Calculated properties

Q: What does r2SCAN give for a neutral P interstitial in wurtzite AlP (P63mc) (36-atom cell) (remark: doubtful)?
A: The total spin magnetic moment of the cell is 0.500 μ_B and the max. atomic spin moment ms is 0.079 μ_B.

Q: What does LDA give for Sr2TiSnO6 (I4/m) (remark: doubtful: it includes the strain energy of another functional's geometry)?
A: The ΔEf is -3.11 eV/atom.

Q: What does PBEsol give for a (10-10) surface slab of PtSn (about 7 Å thick, with In for the outermost Sn)?
A: The work function Φ is 4.03 eV.

Task: estimate the LDA result for the point defect Cu_{i}^{0} in rock-salt silver monobromide (Fm-3m) (32-atom cell, Ag-rich) (remark: doubtful: it includes the strain energy of another functional's geometry).
Answer: E_form 1.48 eV

Task: estimate the PBE+D3(BJ) result for BrCl2Ge3I6Rb3 (Cm).
Answer: electron effective mass m* 0.10 m₀

Q: What does PBE give for a vanadium substitutional in columbium (1 in 32)?
A: The a is 3.301 angstrom, the mean distance between the dopant and its 8 nearest neighbours is 2.819 angstrom and the volume change per atom is -0.744 %.

Q: What does LDA give for ordered CoGe0.5Si0.5 (P21) (remark: doubtful: it includes the strain energy of another functional's geometry)?
A: The ΔEf is -0.41 eV/atom.

Q: What does vdW-DF give for In2Al2GaAs5 (C2) (remark: doubtful: the gap is so narrow that the bands may be inverted)?
A: The electron effective mass m* is 0.02 m₀.

Task: estimate the LDA result for a free-standing 2D crystal of Al2Ge2S5 (P-3m1) (2 layers) (remark: doubtful).
Answer: density of states N(E) averaged over approximately EF ± 0.2 eV 0.036 states/eV per atom

Task: estimate the rVV10 result for ThS3 (P21/m) (remark: doubtful).
Answer: orientationally averaged effective hole mass (harmonic average) 1.509 m₀

Q: What does PBEsol give for cesium chlorostannate (Fm-3m)?
A: The average volume per atom is 31.0 Å3/atom.
As measured, it has a volume of 30.78 Å³/atom (diffraction).

Task: estimate the LDA result for a free-standing 2D crystal of indium(II) sulfide (P-6m2) (2 layers).
Answer: CBM depth below vacuum 5.08 eV